Computed values

Calculations on MnSe (space group P-3m1) with r2SCAN+rVV10 yield a V/N of 24.3 Å³ per atom. In experiments on MnSe (P63mc), the volume is 24.70 Å³/atom (diffraction).